| Compound | Symmetry | Case | Method | Remark | Result | measured |
|---|---|---|---|---|---|---|
| tetragonal MgAl₂SnAs₄ | I-42m, No. 121 | - | r²SCAN+D3(BJ) | - | mean electron mass 0.35 electron masses | - |
| CoZnSi | P21/m | on the lattice of CoAlSi | PBEsol | - | density of states within about 0.2 eV of the Fermi level 0.442 states/eV per atom | - |
| tetragonal Mg₂ScZrAu₂Cu₂ | P-4m2, No. 115 | constrained to the Mg₂ScZrAu₂Ag₂ lattice | PBEsol | - | resistivity at 300 K 36.2 μΩ cm | - |
| monoclinic Zn₃Pt₆CoNi₂ | C2/m, No. 12 | - | LDA | doubtful | net moment 0.28 μB per atom | - |
| tetragonal Y₆AlSn | P4/mmm, No. 123 | - | PET-OMAD-S (machine-learned potential) | - | shear modulus (Hill average) 33.64 GPa; Young's modulus (Hill average) 82.46 GPa; elastic constant C11 84.29 GPa; elastic constant C12 33.67 GPa; elastic constant C13 32.94 GPa; elastic constant C33 83.23 GPa | - |
| trigonal PtNiCuAl₃ | P3m1, No. 156 | -1.2% strain applied along the [1-100] axis | HSE06 | - | volume 13.1 Å³ per atom | - |
| tetragonal TiZn₂Si | P4/mmm, No. 123 | - | rSCAN | - | theoretical band gap 0.00 eV | - |
| tetragonal CdP₂ | I4₁22, No. 98 | - | LDA | - | volume 21.2 Å³ per atom | CdP2 (Pna21): volume = 23.07 Å³/atom (diffraction) |
| monoclinic Cs₂LaBiS₄ | P2/m, No. 10 | - | PBEsol | without LO-TO splitting | top optical phonon 252 cm⁻¹ | - |
| tetragonal CsRbK₂Se₂ | P4mm, No. 99 | - | HSE06 | - | mean electron mass 0.29 electron masses | - |
| BaAuAs | P-6m2 | - | rSCAN | - | energy of formation -1.03 eV per atom | - |
| monoclinic K₃MgCoBiO₆ | C2, No. 5 | - | HSEsol | - | net moment 0.25 μB per atom | - |
| cubic YPd₄Ag | F-43m, No. 216 | - | HSE06 | - | Poisson's ratio (Hill average) 0.334; longitudinal speed of sound in a polycrystal 4.445 km/s; transverse speed of sound in a polycrystal 2.217 km/s; elastic Debye temperature 284.9 K | - |
| monoclinic ScO₂ | C2/m, No. 12 | - | MS0 | - | theoretical band gap 4.30 eV | - |
| tetragonal MgCdZn₂O₄ | I-4m2, No. 119 | +3% biaxial strain parallel to (001) | M06-2X | - | theoretical smallest direct gap 7.051 eV | - |
| monoclinic Zr₅TaAl₃C₃ | Cm, No. 8 | - | PBEsol | - | longitudinal speed of sound in a polycrystal 6.447 km/s; transverse speed of sound in a polycrystal 3.869 km/s; elastic Debye temperature 501.7 K | - |
| monoclinic Au₂GeS₃ | Cc, No. 9 | - | HISS+SOC | - | theoretical band gap 1.90 eV | - |
| Y2O2Te | I4/mmm | at 10 GPa | PBEsol | doubtful | lattice thermal conductivity along the c axis at 300 K 8.377 W/(m K) | - |
| tau-MnAl | - | -0.8% biaxial strain parallel to (110) | HSE06 | - | density of states within about 0.2 eV of the Fermi level 0.328 states/eV per atom; spin polarisation near the Fermi level -43.43 %; largest spin moment on one atom 3.907 μB | unstrained MnAl (τ, P4/mmm): ordered moment = 1.94 μB (for Mn) |
| TiIrRhAl | I-4m2 | - | PET-OMat-S (machine-learned potential) | - | elastic constant C44 102.7 GPa; Poisson's ratio (Hill average) 0.302; longitudinal speed of sound in a polycrystal 5.615 km/s; transverse speed of sound in a polycrystal 2.990 km/s; elastic Debye temperature 408.9 K | - |
| InTe-II | - | -3% strain applied along the [111] axis | N12 | - | density of states within about 0.2 eV of the Fermi level 0.481 states/eV per atom; mean Fermi velocity 9.548 10⁵ m/s; energy relative to the unstrained cell 3.268 meV/atom; uniaxial stress, positive in tension -1.062 GPa | - |
| Ru5Ge | P2/m | +1% uniaxial strain along [010] | HSE06 | - | theoretical band gap 0.00 eV | - |
| orthorhombic OsB₂ | - | +2% biaxial strain parallel to (001) | HSE06 | - | theoretical band gap 0.00 eV | unstrained OsB2 (orthorhombic, Pmmn): band gap = 0 eV (metallic, no gap) |
| YAgSeS | Cm | - | HSE06 | - | highest zone-centre vibration of the computed cell 273.4 cm⁻¹; energy of mixing from YAgS2 and YAgSe2 in the C2/m structure 9.219 meV/atom | - |
| BaAgC2 | P4/mmm | - | OFR2 | - | energy of formation 1.36 eV per atom | - |
| MgCd3STe3 | Amm2 | - | LAK | doubtful: it includes the strain energy of another functional's geometry | energy of formation -0.75 eV per atom | - |
| HfPbGe2O8 | P2/m | - | r2SCAN | - | mean distance from the Pb site to its 6 nearest neighbours 2.137 Å | - |
| tetragonal MgLi₂SiTe₄ | I-42m, No. 121 | -2% strain applied along the [100] axis | PBEsol | - | lowest optical phonon at the zone centre (negative if imaginary) 40.90 cm⁻¹; mean electronic relative permittivity 6.501; long-wavelength refractive index (mean over directions) 2.550 | - |
| tetragonal FrTl₂TaO₄ | I-42m, No. 121 | - | PBEsol | - | volume 22.3 Å³ per atom | - |
| Ta3Pd | Cmmm | - | r2SCAN | - | electron-phonon coupling constant λ 0.728; electrons' mean free path at 300 K 3.848 nm | - |
| orthorhombic Cd₄SSeTe₂ | Amm2, No. 38 | - | HSE06 | - | energy of formation -0.64 eV per atom | - |
| rhombohedral Y₃N | R-3c, No. 167 | - | PBEsol | - | density of states within about 0.2 eV of the Fermi level 1.148 states/eV per atom | - |